Computed values

Task: estimate the GGA-PBEsol result for a 5 × 10¹⁶ cm⁻³ doped, 1.1 µm thick AlAs layer.
Answer: energy above the binaries 0.0 meV per atom

Task: estimate the r²SCAN, against HSE06's band edges result for the point defect K_Pb in Pb3Ta2Nb2O13 (space group Pmma, orthorhombic).
Answer: defect's donor level, below the conduction-band bottom 2.46 eV, defect's acceptor level, above the valence-band top 1.15 eV and defect's deepest level, from the nearer band edge 1.15 eV

Task: estimate the HSE (33% exact exchange) defect energies in mass action result for InP, doped with 10^15.5 cm⁻³ Mg, grown at 600 °C with anion share 0.7.
Answer: log10 of the holes per cm³ 15.50

Q: What does r²SCAN give for Si: the Si(001) surface with 2 Cl and 2 H added, structure 08d47f?
A: The energy from the start is 0.07 eV.

Task: estimate the r²SCAN ΔSCF with a full core hole result for the HO–Si(CH2)–O–Si–CCH dimer configuration under an applied strain of +2%.
Answer: O 1s shift 0.32 eV and Si 2p shift of the right atom 1.43 eV

Task: estimate the HSE result for Cs2CuSbBr6 (space group R3m, rhombohedral).
Answer: calculated least direct gap 2.74 eV

Task: estimate the GGA-PBE result for LaRu3B2 (space group P6/mmm, hexagonal).
Answer: volume 13.7 Å³ per atom
When it is measured, the volume is 13.63 Å³/atom (diffraction).

Q: What does r²SCAN give for interstitial H in LuIr3B4 (space group P63/m)?
A: The binding energy of one added H atom is -1.37 eV, the volume that one added H atom takes up is 3.4 Å³ and the change of the cell's net moment with one H atom added is 0.00 μB.

Task: estimate the LDA result for La on 3-plane Si on GaP(110).
Answer: electron barrier 1.47 eV and work of separation 2.94 J/m²

Task: estimate the GGA-PBE result for Ta3Nb2Sb4 (space group Cm, monoclinic).
Answer: formation energy -0.21 eV per atom

Task: estimate the HSE06+D3 result for Zn2TaN3 (space group Cmc21, orthorhombic).
Answer: formation energy -0.58 eV per atom

Q: What does GGA-PBE give for rock-salt ZnS?
A: The magnetic moment is 0.00 μB per atom.